monoclinic Hg₄TiGeSe₈ (C2) by PBEsol -> cell volume per atom 26.4 Å3/atom
wurtzite GaSb (P63mc) by PBEsol -> cell volume per atom 28.5 Å3/atom
ferroelectric sodium nitrite by SevenNet-0 (machine-learned potential) -> cell volume per atom 13.8 Å3/atom [observed: volume 13.92 Å³/atom (diffraction)]
SnZrS4 (P2/m) by rev-vdW-DF2 -> cell volume per atom 22.9 Å3/atom